{"formula": "Ni3GaBi", "sg": "P-6m2", "xc": "GGA-PBE", "density of electronic states g(E) within roughly 0.2 eV on either side of the Fermi level [states/eV per atom]": 0.626}
{"formula": "BiFeO3", "sg": "R3c", "case": "-1% biaxial strain in the (0001) plane", "xc": "GGA-PBE", "remark": "not the ground state", "density of electronic states g(E) within roughly 0.2 eV on either side of the Fermi level [states/eV per atom]": 0.523, "near-E_F spin polarization [%]": -57.15, "max. atomic spin moment m_s [Bohr magnetons]": 3.402, "experimental value": "unstrained BiFeO3 (rhombohedrally distorted perovskite, R3c): ordered moment = 4.11 μB (single crystal, for Fe)"}
{"formula": "L12 Rh3Ta", "xc": "r²SCAN", "density of electronic states g(E) within roughly 0.2 eV on either side of the Fermi level [states/eV per atom]": 0.492, "mean magnitude of the group velocity on the Fermi surface [10⁵ m/s]": 5.594, "Voigt–Reuss–Hill shear modulus [GPa]": 164.2, "aggregate Young's modulus Y (VRH) [GPa]": 413.5, "elastic constant C11 [GPa]": 446.1, "elastic constant C12 [GPa]": 206.6}
{"formula": "Ti2LaCaO6", "sg": "Fm-3m", "case": "at 6 GPa", "xc": "GGA-PBE", "density of electronic states g(E) within roughly 0.2 eV on either side of the Fermi level [states/eV per atom]": 0.253}
{"formula": "Zn3Pt2", "sg": "P63/mmc", "xc": "LDA", "remark": "doubtful", "density of electronic states g(E) within roughly 0.2 eV on either side of the Fermi level [states/eV per atom]": 0.327}
{"formula": "NiCoSi2", "sg": "P4mm", "xc": "GGA-PBE", "density of electronic states g(E) within roughly 0.2 eV on either side of the Fermi level [states/eV per atom]": 0.459, "mean magnitude of the group velocity on the Fermi surface [10⁵ m/s]": 3.410}
{"formula": "TiO", "sg": "P-62m", "xc": "LDA (VWN)", "remark": "doubtful", "density of electronic states g(E) within roughly 0.2 eV on either side of the Fermi level [states/eV per atom]": 0.135}
{"formula": "SnSSe", "case": "sheet, on the lattice of WSSe", "xc": "GGA-PBEsol", "density of electronic states g(E) within roughly 0.2 eV on either side of the Fermi level [states/eV per atom]": 0.626}
{"formula": "GaInPSb", "sg": "R3m", "case": "+3% uniaxial strain along [11-20]", "xc": "GGA-PBE", "density of electronic states g(E) within roughly 0.2 eV on either side of the Fermi level [states/eV per atom]": 0.151, "mean magnitude of the group velocity on the Fermi surface [10⁵ m/s]": 3.415, "strain energy [meV atom⁻¹]": 3.830, "σ (uniaxial, tension positive) [GPa]": 1.481}
{"formula": "NbWTe4", "case": "atomically thin sheet", "xc": "GGA-PBEsol", "density of electronic states g(E) within roughly 0.2 eV on either side of the Fermi level [states/eV per atom]": 0.711, "mean 2D Young's modulus [N/m]": 59.02}
{"formula": "RuZrSr2O6", "sg": "C2/m", "case": "+3% uniaxial strain along [100]", "xc": "GGA-PBE", "density of electronic states g(E) within roughly 0.2 eV on either side of the Fermi level [states/eV per atom]": 0.281, "near-E_F spin polarization [%]": -99.31, "max. atomic spin moment m_s [Bohr magnetons]": 1.095, "strain energy [meV atom⁻¹]": 6.597, "σ (uniaxial, tension positive) [GPa]": 5.406}
{"formula": "TiPbLa2O6", "sg": "P4/mmm", "xc": "GGA-PBEsol", "remark": "doubtful", "density of electronic states g(E) within roughly 0.2 eV on either side of the Fermi level [states/eV per atom]": 0.503}